According to SOGGA, Nb4C3 in R-3m, No. 166 (remark: doubtful: it includes the strain energy of another functional's geometry) has a formation energy per atom of -0.64 eV per atom.
At the r²SCAN+rVV10 level, TaNbS4 in R3m (1 + 1 superlattice) (remark: doubtful: it includes the strain energy of another functional's geometry) shows a formation energy per atom of -1.26 eV per atom.
At the r2SCAN level, ordered Zn0.5Cd0.5S0.25Se0.25Te0.5 in P-4, No. 81 (superlattice with a 2 + 2 repeat) shows a formation energy per atom of -0.67 eV per atom.
According to HSE06, Ti3NbCu2 in P4/mmm, No. 123 (remark: doubtful: it includes the strain energy of another functional's geometry) has a formation energy per atom of 0.09 eV per atom.
According to PBEsol, GeBi2S2Te2 in Imm2, No. 44 has a formation energy per atom of -0.14 eV per atom.
At the AM05 level, Zr2Al3 in Fdd2, No. 43 (remark: doubtful: it includes the strain energy of another functional's geometry) shows a formation energy per atom of -0.53 eV per atom. Experiment gives it a formation enthalpy of -270 kJ/mol (Knudsen effusion).
According to MACE-MPA-0 (machine-learned potential), Mn4FeCoGe2 in P-4m2, No. 115 (superlattice with a 1 + 1 repeat) has a formation energy per atom of -0.13 eV per atom.
At the PBEsol level, MoPt3 in Pm-3m, No. 221 shows a formation energy per atom of -0.14 eV per atom.
According to r2SCAN, CsRb3Pt2Bi2Sb2 in Cm (2 + 2 superlattice) has a formation energy per atom of -0.54 eV per atom.
At the PBEsol level, Hf2GaC in R3m, No. 160 shows a formation energy per atom of -0.78 eV per atom.
At the HSE06 level, Ti4WRu3 in P4/mmm, No. 123 shows a formation energy per atom of -0.73 eV per atom.
At the r2SCAN level, BaCaSeTe in P21/m shows a formation energy per atom of -2.14 eV per atom.